| Compound | Space group | Case | observed | Functional | Remark | Result |
|---|---|---|---|---|---|---|
| Ge3Si2C | Imm2 | (100) surface, 3.6 Å film | - | PBE+D3 | - | electron affinity 4.54 eV |
| orthorhombic TiMoN<sub>2</sub> | Pmm2, no. 25 | - | - | DFT-r2SCAN | - | lattice constant a 2.771 Å; lattice constant b 2.865 Å; lattice constant c 4.946 Å |
| BAs (boron monoarsenide) | - | neutral vacant B site in a sheet, supercell size: 32 atoms | - | DFT-r2SCAN | - | net spin moment of the cell 3 μB; largest spin moment on one atom 0.292 μB |
| Al2PAs | R3m | (11-20) surface, 9.9 Å film | - | r²SCAN+D4 | doubtful: it includes the strain energy of another functional's geometry | surface energy 1.05 J/m2 |
| (010)-oriented orthorhombic MnCoSi surface | Pnma, no. 62 | t<sub>film</sub> = 7.1 Å | - | DFT-r2SCAN | - | net magnetic moment 1.38 μB/atom |
| Li3Zn | Fm-3m | Bi substituting for Zn, 1 in 8 | - | DFT-PBEsol | - | density of states within about 0.4 eV of the Fermi level 0.401 states/eV per atom |
| monoclinic GeSiO<sub>4</sub> | P2<sub>1</sub>, no. 4 | - | - | DFT-r2SCAN | - | shortest distance between two atoms 1.611 Å |
| (11-20)-oriented hexagonal AuCd surface | P-6m2, no. 187 | t<sub>film</sub> = 7.6 Å | - | DFT-PBEsol | - | surface energy 0.90 J/m2 |
| cubic aluminium arsenide | - | - | formation enthalpy -29 kcal/mol | DFT-r2SCAN | - | formation energy -0.63 eV/atom |
| monoclinic Si<sub>2</sub>GeN<sub>4</sub> | P2<sub>1</sub>/m, no. 11 | - | - | DFT-PBEsol | doubtful | formation energy -0.90 eV/atom |
| trigonal Sn<sub>3</sub>N<sub>4</sub> (tritin tetranitride) | P31c, no. 159 | O substituting for N (site 4 of 4), substitution level 1/16 | - | DFT-PBEsol | - | substitution energy -2.47 eV |
| hexagonal Ga<sub>2</sub>TeSe | P-6m2, no. 187 | - | GaTe0.5Se0.5 (alloy, monoclinic, C2/m): band gap 1.8 eV (nanostructure, photoluminescence) | PBE+D3(BJ) | - | calculated gap between filled and empty levels 0.193 eV; calculated widest gap near the Fermi level 0.211 eV |
| niobium indium carbide MAX phase | P6<sub>3</sub>/mmc, no. 194 | neutral In self-interstitial, relative to the pure elements, supercell of 32 atoms | - | DFT-PBE | doubtful | formation energy 6.22 eV |
| WMoN2 | P63/mmc | neutral H interstitial, 32-atom cell, from the pure elements | - | SCAN | doubtful: it includes the strain energy of another functional's geometry | formation energy 1.67 eV |
| (110)-oriented tetragonal tungsten silicide surface | I4/mmm, no. 139 | t<sub>film</sub> = 6.8 Å | - | DFT-PBEsol | - | density of states within about 0.2 eV of the Fermi level 0.680 states/eV per atom |
| alpha-silver gallate | - | S substituting for O, substitution level 1/14 | - | r²SCAN+rVV10 | doubtful: it includes the strain energy of another functional's geometry | substitution energy 2.93 eV |
| monoclinic HfTiO<sub>4</sub> (hafnium titanate) | C2/m, no. 12 | (100) surface plane, t<sub>film</sub> = 12.1 Å | - | WC | - | ionization energy 7.40 eV |
| (0001)-oriented hcp copper surface | - | t<sub>film</sub> = 12.6 Å | - | DFT-PBE | - | density of states within about 0.2 eV of the Fermi level 0.350 states/eV per atom |
| tetragonal NbTe<sub>4</sub> (niobium tetratelluride) | P4/mcc, no. 124 | - | - | DFT-PBE | - | formation energy -0.38 eV/atom |
| (111)-oriented cubic Cu<sub>3</sub>Ni surface | Pm-3m, no. 221 | t<sub>film</sub> = 8.2 Å | - | DFT-PBE | - | density of states within about 0.2 eV of the Fermi level 0.521 states/eV per atom |
| (100)-oriented tetragonal BaSrBi surface | I4/mmm, no. 139 | t<sub>film</sub> = 5.1 Å | - | DFT (LDA) | - | electron affinity 0.38 eV |
| tetragonal Ga<sub>2</sub>AlPAs<sub>2</sub> | I-4m2, no. 119 | neutral vacant Ga site, biaxial ε<sub>∥</sub> = +2%, (001) plane in the ordered lattice's basis, cell size 30 atoms | - | RPBE | doubtful: the moment doesn't fit the electron count, so bands are partly filled on this k-mesh | net spin moment of the cell 1.196 μB; largest spin moment on one atom 0.114 μB |
| alumotantite (aluminum orthotantalate) | - | W substituting for Ta, substitution level 1/8 | - | DFT-r2SCAN | doubtful | largest spin moment on one atom 0.423 μB |
| PdZn | - | slab model of the (101) surface, approximately 9 Å thick, with Mg on the outermost Zn sites | - | DFT-PBEsol | - | calculated band gap 0.00 eV |